Computed values

formula  symmetry  system  method  remark  result  experiment
VNiSi (vanadium nickel silicide)  F-43m  -  PET-OMat-S (machine-learned potential)  -  compression modulus 158 GPa  -
InTe (indium telluride)  C2/m  -  PBE+D3(BJ)  -  cell volume per atom 30.5 Å3/atom  InTe (Fm-3m): volume = 29.22 Å³/atom (diffraction)
layered perovskite RbLaTa2O7  -  +1% biaxial strain parallel to (110)  PET-OMAD-S (machine-learned potential)  -  cell volume per atom 15.6 Å3/atom  -
AgAuCuSn  P3m1  -1% biaxial strain in the (0001) plane  LDA  -  electronic DOS in a window of about ±0.2 eV centered on the Fermi energy 0.401 states/eV per atom; avg. Fermi velocity v_F 8.907 10⁵ m/s  -
K2BiNbO6 (potassium bismuth niobium oxide)  Pmm2  -  GGA-PBEsol  -  calculated density 5.739 g cm⁻³; average nearest-neighbor distance 2.147 angstrom; a 4.080 angstrom; b lattice parameter 8.142 angstrom; c-axis length 4.146 angstrom; average distance from the Bi site to its 6 nearest neighbors 2.080 angstrom  -
Y3In2N5 (yttrium indium nitride)  R-3m  -  r²SCAN  -  conduction-band effective mass 0.52 mₑ  -
LiBiO3 (lithium bismuth oxide)  R-3c  -  MACE-MPA-0 (machine-learned potential)  without LO-TO splitting  ω_max(Γ) 635 cm^-1  -
hcp Ir  -  -  PW91  -  electronic DOS in a window of about ±0.2 eV centered on the Fermi energy 1.209 states/eV per atom; avg. Fermi velocity v_F 5.487 10⁵ m/s  -
Li2Si (lithium silicide)  R-3m  -2% uniaxial strain parallel to [0001]  GGA-PBE  -  electronic DOS in a window of about ±0.2 eV centered on the Fermi energy 0.192 states/eV per atom  -
TiGeO4  Cmmm  -  SCAN  -  formation energy -2.64 eV atom⁻¹  -
PdMn intermetallic  P4/mmm  -  GGA-PBEsol  -  electronic DOS in a window of about ±0.4 eV centered on the Fermi energy 0.531 states/eV per atom; largest on-site spin moment 3.637 μ_B  PdMn (CuAuI type, P4/mmm): ordered moment = 4.4 μB (for Mn, 298 K, neutron diffraction)
Ni2BiSb (nickel bismuth antimonide)  P-6m2  -  SevenNet-0 (machine-learned potential)  -  second-order elastic constant C44 27.42 GPa; Poisson's ratio (Hill) 0.378; aggregate compressional wave velocity V_P 3.745 km s⁻¹; transverse elastic wave velocity in the polycrystal 1.657 km s⁻¹; elastic-constant Debye temperature T_D 210.3 K  -